Computed values

SnPd5 [C2/m, #12]; PBEsol (remark: without LO-TO splitting); top zone-centre optical mode: 215 1/cm
InIrTiCa [F-43m, #216]; r2SCAN (remark: without LO-TO splitting); top zone-centre optical mode: 269 1/cm
In2Ga3As5 [I-4m2]; PBEsol (remark: without LO-TO splitting); top zone-centre optical mode: 258 1/cm [measured: In0.4Ga0.6As (alloy, F-43m): highest zone-centre phonon = 260 cm⁻¹ (far-infrared reflectivity)]
Ag3CdPt6 [Pm, #6], biaxially strained by +2.25% in the (010) plane; PET-OMAD-S (machine-learned potential) (remark: without LO-TO splitting); top zone-centre optical mode: 199 1/cm
LiSO3F [C2/m]; rVV10 (remark: without LO-TO splitting); top zone-centre optical mode: 1263 1/cm
GaInCu2Se2S2 [Fmm2, #42], under uniaxial strain of -1.5% in the [010] direction; PBEsol (remark: without LO-TO splitting); top zone-centre optical mode: 325 1/cm
K2NiF4-type Ca2SiO4; PBE0 (remark: without LO-TO splitting); top zone-centre optical mode: 741 1/cm
ZnCd2Se3 [P3m1], -2% uniaxial strain along [0001]; r2SCAN (remark: without LO-TO splitting); top zone-centre optical mode: 235 1/cm
TlK2Cl3 [Immm, #71]; r2SCAN (remark: without LO-TO splitting); top zone-centre optical mode: 145 1/cm
1T-PdTe2; PBEsol (remark: without LO-TO splitting); top zone-centre optical mode: 185 1/cm
Pd2Ti [I4/mmm, #139], under uniaxial strain of -1% in the [001] direction; r2SCAN (remark: without LO-TO splitting); top zone-centre optical mode: 214 1/cm
Ba4SSe3 [Cmmm, #65], biaxially strained by -1.2% in the (100) plane; PBEsol (remark: without LO-TO splitting); top zone-centre optical mode: 177 1/cm
AlB2 [P6/mmm, #191]; PBEsol (remark: without LO-TO splitting); top zone-centre optical mode: 992 1/cm [measured: highest zone-centre phonon = 980 cm⁻¹ (hexagonal AlB2-type, Raman scattering)]
Ni3ZnC [Pm-3m], +1.6% biaxial strain in the (001) plane, other dimensions held; CHGNet 0.3.0 (machine-learned potential) (remark: without LO-TO splitting); top zone-centre optical mode: 365 1/cm
Pb3Sn3S2Se4 [C2, #5], biaxially strained by +0.5% in the (010) plane; PBEsol (remark: without LO-TO splitting); top zone-centre optical mode: 194 1/cm
AlCa3N3 [P4/mmm, #123], under uniaxial strain of -1% in the [001] direction; PET-OMAD-S (machine-learned potential) (remark: without LO-TO splitting); top zone-centre optical mode: 974 1/cm